When ThCaRb2O4 (space group P2/m, no. 10) is calculated with PBEsol, the mean atomic volume is 18 Å³ per atom. We ran PBEsol on half-Heusler VRuSb (space group F-43m) and found that its ρ is 8.533 g/cm³, its average distance from each atom to its closest neighbor is 2.586 Å, its lattice constant a is 5.973 Å and its mean Ru-site bond distance (CN = 8) is 2.586 Å. As measured, it has a = 6.065 Å (experimental value quoted from Evers et al.). When Ag4NiAu (space group P4/mmm) is calculated with GAM, the electronic density of states near the Fermi level (within about 0.2 eV) is 0.509 states/eV per atom. When HfSn2S5Se (space group Cm) (-4.5% uniaxial strain along [001], other dimensions held) is calculated with rVV10, the calculated lowest direct band-gap energy E_dir is 0.440 eV.